First-principles data

r2SCAN meta-GGA run on NiTiO3 [#161] finished: length of lattice vector a = 5.005 Å, c lattice constant = 13.84 Å, mass per unit volume = 5.130 g/cm³, average nearest-neighbor distance ⟨dNN⟩ = 1.896 Å, d_min(O–first shell) = 1.864 Å, longest O–X distance (X = first-shell neighbor) = 2.129 Å [experiment: NiTiO3 (R-3): density 5.097 g/cm³; NiTiO3 (R3c): a = 5.039, c = 13.84 Å (film, high-resolution X-ray diffraction)]
r2SCAN meta-GGA run on NaLaHf2O6 [#121] finished: length of lattice vector a = 5.654 Å, c lattice constant = 8.240 Å, mass per unit volume = 7.753 g/cm³, average nearest-neighbor distance ⟨dNN⟩ = 2.159 Å, d_min(O–first shell) = 2.060 Å, longest O–X distance (X = first-shell neighbor) = 2.066 Å
DFT (PBE) run on Cd3S2Se [#156] finished: length of lattice vector a = 4.256 Å, c lattice constant = 10.44 Å, mass per unit volume = 4.871 g/cm³, average nearest-neighbor distance ⟨dNN⟩ = 2.586 Å
DFT (PBEsol) run on Ruddlesden–Popper Na2La2Ti3O10, (001) in-plane biaxial strain of +3% finished: length of lattice vector a = 3.944 Å, c lattice constant = 27.75 Å, mass per unit volume = 4.827 g/cm³, average nearest-neighbor distance ⟨dNN⟩ = 2.011 Å, d_min(O–first shell) = 1.735 Å, longest O–X distance (X = first-shell neighbor) = 2.007 Å [experiment: unstrained Na2La2Ti3O10 (I4/mmm): a = 3.835, c = 28.574 Å (diffraction)]
DFT (PBEsol) run on HfGeO4 [#119], at a pressure of 6 GPa (remark: doubtful) finished: length of lattice vector a = 3.792 Å, c lattice constant = 10.03 Å, average nearest-neighbor distance at the 6-coordinate Hf site = 2.047 Å
DFT (PBEsol) run on TiRu3O8 [#10], (001) in-plane biaxial strain of -3% finished: length of lattice vector a = 4.389 Å, lattice constant b = 2.960 Å, c lattice constant = 9.393 Å, mass per unit volume = 6.519 g/cm³, average nearest-neighbor distance ⟨dNN⟩ = 1.932 Å, d_min(O–first shell) = 1.913 Å
DFT (PBEsol) run on GaAlN2 [#156], P3m1 site ordering, fraction of unlike pairs = 33% finished: length of lattice vector a = 3.147 Å, c lattice constant = 15.28 Å, mass per unit volume = 4.743 g/cm³, average nearest-neighbor distance ⟨dNN⟩ = 1.910 Å
DFT (PBEsol) run on PbZnTe2 [R-3m] finished: length of lattice vector a = 4.236 Å, c lattice constant = 21.32 Å, mass per unit volume = 7.936 g/cm³, average nearest-neighbor distance ⟨dNN⟩ = 2.951 Å